GGA-PBEsol run on Al₂HgAgO₄ in P-6m2 finished: cell volume per atom = 11.6 A^3/atom
r²SCAN run on NiCoIr₂ in I-4m2 finished: cell volume per atom = 12.3 A^3/atom
SevenNet-l3i5 (machine-learned potential) run on Co₄Ir in I4/m finished: cell volume per atom = 11.4 A^3/atom
SOGGA run on Ga₂CoMgBa in P4/mmm finished: cell volume per atom = 20.9 A^3/atom
GGA-PBEsol run on FeCoYSiGe in P-4m2, (1+1) SL finished: cell volume per atom = 14.9 A^3/atom
r²SCAN run on GaAlCu₃NiHf₂ in P3m1, (1+1) SL finished: cell volume per atom = 14.7 A^3/atom
GGA-PBEsol run on ThSi2-type yttrium disilicide in I4₁/amd finished: cell volume per atom = 18.7 A^3/atom; vs experiment: YSi2 (P6/mmm): volume = 17.71 Å³/atom (diffraction)
rev-vdW-DF2 run on GeAsSe in C2/m finished: cell volume per atom = 24.9 A^3/atom; vs experiment: GeAsSe (Pnna): volume = 24.94 Å³/atom (diffraction)
MACE-MPA-0 (machine-learned potential) run on Cd₃Zn₃Co₂Mg₄ in R-3m, (1+1) SL finished: cell volume per atom = 18.0 A^3/atom
vdW-DF3-opt1 run on ST12 germanium finished: cell volume per atom = 20.7 A^3/atom; vs experiment: volume = 20.45 Å³/atom (diffraction)
GGA-PBEsol run on Ga₂Zr₆CN in C2/m, (1+1) SL finished: cell volume per atom = 17.0 A^3/atom
SevenNet-0 (machine-learned potential) run on SnCu₃ in P6₃/mmc finished: cell volume per atom = 14.5 A^3/atom; vs experiment: SnCu3 (Cmcm): volume = 14.29 Å³/atom (293 K, diffraction)